CuAu-ordered Ga2SbAs, at 4 GPa; rSCAN; theoretical VBM–CBM gap 0.53 eV [measured: GaAs0.5Sb0.5 (alloy, F-43m) at ambient pressure: band gap = 0.81 eV]
Sn2AsBr (No. 38), under uniaxial strain of -1.5% in the [100] direction; LDA; theoretical VBM–CBM gap 0.00 eV
Zr4Ni3P8 (P-4m2); PBEsol; theoretical VBM–CBM gap 0.00 eV
KPdS6I (No. 149); BLYP; theoretical VBM–CBM gap 0.00 eV
beta-Si3N4 (P63/m); PBEsol; theoretical VBM–CBM gap 4.02 eV [measured: Si3N4 (amorphous): band gap = 5.0 eV (approximate value)]
A15 Cr3Os; TPSS; theoretical VBM–CBM gap 0.00 eV [measured: band gap = 0 eV (A15, a metal, no gap)]
SiO2 (silica) (No. 152); PBE; theoretical VBM–CBM gap 6.04 eV [measured: band gap = 8.9 eV (hexagonal, direct)]
gamma-gallium selenide; TASK; theoretical VBM–CBM gap 1.97 eV [measured: band gap = 2.0 eV]